{"compound": "SrPbCd2O2S2", "space_group": "P3m1", "method": "HSE06+BSE", "BSE refractive index at 589 nm": 2.753}
{"compound": "TiCuAl4", "space_group": "P3m1", "method": "DFT-PBEsol", "elastic stiffness constant C33 [GPa]": 148.8, "elastic stiffness constant C44 [GPa]": 43.76, "Drude plasma energy ħω_p averaged over directions [eV]": 5.175, "Drude ħω_p (ab-plane component) [eV]": 5.575, "Drude plasma energy ħω_p along the c axis [eV]": 4.266, "(ρλ)_avg over directions [10⁻¹⁶ Ω m²]": 9.909}
{"compound": "La4Zn3Ga", "space_group": "R-3m", "method": "optB88-vdW", "cell volume per atom [Å³/atom]": 26.4}
{"compound": "Ti2ZnPb", "space_group": "P4/mmm", "method": "DFT-PBEsol", "Debye temperature ΘD from the average sound velocity [K]": 335.6}
{"compound": "IrCuAl6", "space_group": "P4/mmm", "method": "OFR2", "cell volume per atom [Å³/atom]": 14.3}
{"compound": "Cs2SeCl4Br2", "space_group": "I4/mmm", "system": "biaxial ε∥ = -3%, (001) plane", "method": "DFT-PBEsol", "calculated band gap [eV]": 2.16}
{"compound": "PbMnF6", "space_group": "R-3", "method": "BEEF-vdW", "remark": "doubtful: it includes the strain energy of another functional's geometry", "ΔEf [eV per atom]": -2.51}
{"compound": "Sr2Ag2S2Se", "space_group": "C2/m", "method": "DFT-r2SCAN", "remark": "doubtful", "harmonic average of the effective mass of holes over crystal directions [m_e]": 0.455}
{"compound": "FeCo4Ge3", "space_group": "P4/mmm", "method": "MACE-MPA-0 (machine-learned potential)", "remark": "without LO-TO splitting", "highest Γ-point phonon frequency [cm^-1]": 233}
{"compound": "RbHg4P2Bi", "space_group": "R-3m", "method": "DFT-r2SCAN", "remark": "without LO-TO splitting", "highest Γ-point phonon frequency [cm^-1]": 211}
{"compound": "GaS", "space_group": "R-3m", "system": "ε_[0001] = -0.5%, uniaxial", "method": "PET-OMat-S+D3(BJ) (machine-learned potential)", "mean phonon thermal conductivity κph at a temperature of 300 K [W/m-K]": 19.08, "κL perpendicular to c at 300 K [W/m-K]": 26.98, "c-axis lattice thermal conductivity at 300 K [W/m-K]": 3.278, "isotropic average of the lattice thermal conductivity tensor at 300 K in the absence of isotopic disorder [W/m-K]": 19.93, "observed": "unstrained GaS (P63/mmc): thermal conductivity 10 W/(m K) (single crystal, in the basal plane, 295 K, steady-state heat flow)"}
{"compound": "ordered Sn0.3Ge0.1Si0.6", "space_group": "R3m", "method": "GFN1-xTB (tight binding)", "cell volume per atom [Å³/atom]": 24.8}
{"compound": "ZnAu2F8", "space_group": "C2/m", "method": "DSH", "calculated minimum direct band gap [eV]": 5.865}
{"compound": "MgScTi2N", "space_group": "P4/mmm", "method": "DFT (LDA)", "DOS near EF (about ±0.2 eV) [states/eV per atom]": 0.598}
{"compound": "CaP3", "space_group": "C2/m", "method": "DFT-r2SCAN", "remark": "without LO-TO splitting", "highest Γ-point phonon frequency [cm^-1]": 459}
{"compound": "ordered Sc0.2Al0.8N", "space_group": "I-4m2", "system": "ε_[100] = -2.25%, uniaxial", "method": "DFT-r2SCAN", "frequency of the lowest Γ-point optical mode (negative values denote imaginary frequencies) [cm^-1]": 133.2, "mean phonon thermal conductivity κph at a temperature of 300 K [W/m-K]": 100.7, "κL perpendicular to c at 300 K [W/m-K]": 130.7, "isotropic average of the lattice thermal conductivity tensor at 300 K in the absence of isotopic disorder [W/m-K]": 100.8}